Simulation summary

According to r²SCAN+rVV10, Sc2MgHg (Fm-3m) has an average volume per atom of 22 Å3/atom.
According to r²SCAN, for the best-conducting or the mean polarisation, NbSi (Cmcm) (remark: above a zero of ε1 at 2.21 eV that is too damped to count) has an E_pl of the lowest plasmon mode (best-conducting or average polarization) of 20.25 eV.
At the r²SCAN+rVV10 level, GeAs₂ (Pbam) shows an average volume per atom of 24 Å3/atom.
At the HSE06 level, HfY₂O₅ (Cmcm) shows a calculated bandgap of 5.8 eV.
In experiments on CdS (P63mc), the thermal conductivity is 14 W/(m K) (greenockite, in the basal plane) and the thermal conductivity is 20 W/(m K) (along c, 300 K). According to r²SCAN+rVV10, hexagonal CdS has a phononic thermal conductivity κ_ph parallel to the crystallographic a axis at room temperature from the BTE at the r2SCAN level of 10.42 W/m-K, a κ_ph(300 K) parallel to b from the Peierls–Boltzmann equation at the r²SCAN level of 10.42 W/m-K, a lattice thermal conductivity along the c axis at room temperature (BTE, r2SCAN) of 11.28 W/m-K, a MFP below which phonons contribute 50% of κ_lat at room temperature (r²SCAN, BTE) of 89.6 nm, a directionally averaged lattice thermal conductivity κ_l at room temperature for a monoisotopic composition (Peierls–Boltzmann equation, r2SCAN) of 11.14 W/m-K and a 4-phonon to total scattering rate ratio τ_4ph⁻¹/τ_tot⁻¹ for heat-carrying modes at room temperature (r2SCAN with dispersion correction) of 38.4 %.
According to HSE06, LiLa2SbO6 (P21/c) has a heat of formation of -2.7 eV atom⁻¹.
At the G0W0@r²SCAN level, Pd4Au (I4/m) (start: r²SCAN) shows a G0W0 electron lifetime at 2 eV of 6.9 fs, an electron IMFP at 2 eV (G0W0) of 9.0 nm, a G0W0 quasiparticle lifetime of holes 2 eV below the Fermi level of 1.6 fs, a G0W0 hole inelastic mean free path at 2 eV of 0.5 nm and an electron IMFP at 5 eV (G0W0) of 2.97 nm.
At the r²SCAN's bands fitted to HSE06's (with spin-orbit coupling) level, GaMg₂AgS₄ (Pmn2₁) (temperature: 600, bands: hse06, carriers: holes, doping: 19) shows a HSE06 band gap of the underlying bands, including spin–orbit coupling of 3.45 eV.
According to r²SCAN+rVV10, ZnIn4P4S (R3m) has a magnetic moment of 0.0 μ_B/atom.
At the r²SCAN level, CrAuSe₂ (R3̄m) shows a shear elastic modulus of 24 GPa and a Young's modulus E of 64 GPa.
At the GGA-PBEsol level, Ga₄Rh₄Ca₃ (I4̄3m) shows a heat of formation of -0.7 eV atom⁻¹.
At the r²SCAN level, Pd₅La (P6/mmm) shows a relative width of the superconducting gap distribution on the Fermi surface in r2SCAN, with any spin-orbit coupling correction of 77 %, a clean-limit London penetration depth (r2SCAN, with any spin-orbit correction) of 64 nm, a clean-limit coherence length (r2SCAN, with any SOC correction) of 110 nm, a λ × mean-squared phonon energy of 79.4 meV² and an ω_log (r2SCAN, with any SOC correction) of 8.1 meV.
When BiTeCl (P63mc) is measured, the formation enthalpy is -165.2 kJ/mol (298 K, from decomposition vapour pressure data). At the r²SCAN+rVV10 level, BiTeCl (P63mc) shows a heat of formation of -0.7 eV atom⁻¹.
According to r²SCAN+rVV10, half-Heusler RuNbSb has a density of 9.04 g/cm^3, an energy relative to the most stable decomposition products of -201 meV/atom and an atomization energy per atom of 5.94 eV atom⁻¹.
According to r²SCAN, a (001)-oriented surface of ZrYSb (I4/mmm) has a specific surface energy of 0.9 J/m².
At the HSE06 level, CuSmLaBaO₅ (Cmmm) (temperature: 300) shows a fraction of the scattering of heat-carrying phonons arising from four-phonon (4ph) processes in an HSE06 Boltzmann transport calculation at room temperature of 12.9 % and a mean free path above which phonons carry half of the heat at room temperature (Boltzmann transport, HSE06) of 10.4 nm.
According to r²SCAN, Sr4RuO6 (R-3c) has a heat of formation of -2.6 eV atom⁻¹.
At the r²SCAN+U level, TiGdNaO₄ (Pbcm) shows a lowest optic-mode frequency ω_opt,min of -83 cm-1.
According to r²SCAN, a (110)-oriented surface of HgCu₂SiSe₃S (Cm) has a specific surface energy of 0.4 J/m².
At the HSE06 level, HgP₂ (P6₃/mmc) shows a calculated bandgap of 0.4 eV.
According to ensemble Monte Carlo (on r²SCAN's valleys corrected by HSE06), Zn₂HgMg₂Se₅ (I4̄m2) has a maximum of the electron velocity–field curve of 1.66 10⁷ cm/s, a field required for 90% of maximum electron velocity of 35 kV/cm, an electron drift mobility in the field direction from Monte Carlo simulation of 540 cm² V⁻¹ s⁻¹, an average electron energy at 20 kV/cm of 0.065 eV, an electron ⟨v⟩ over the first 50 nm travelled at F = 20 kV/cm of 0.79 10⁷ cm/s and an electron v_d (20 kV/cm) of 0.965 10⁷ cm/s.
According to r²SCAN, a (101̄)-oriented surface of TaZr₂C₂ (C2/c) has a specific surface energy of 2.0 J/m².
According to r²SCAN+rVV10, a (0001)-oriented surface of As₂Te₂Se (R3̄m) has an E_vac − E_VBM of 5.0 eV.
Experimentally, ZnSnAsP (alloy, I-42d) has a thermal conductivity of 2.3 W/(m K) (300 K, flash thermal diffusivity). At the Boltzmann equation in r²SCAN level, ZnSnAsP (I212121) shows an off-diagonal share of the lattice thermal conductivity at room temperature from r2SCAN Boltzmann transport of 0.39 %, a κ_ph anisotropy ratio (max/min, 300 K, r2SCAN-BTE) of 1.10, a smallest principal value of the lattice thermal conductivity tensor at room temperature from the Boltzmann transport equation with r²SCAN of 22.66 W/m-K, a r2SCAN Boltzmann-equation mean phonon linewidth relative to frequency at room temperature of 0.86 % and a Tr(κ_L)/3 (r2SCAN, T = 300 K) of 23.9 W/m-K.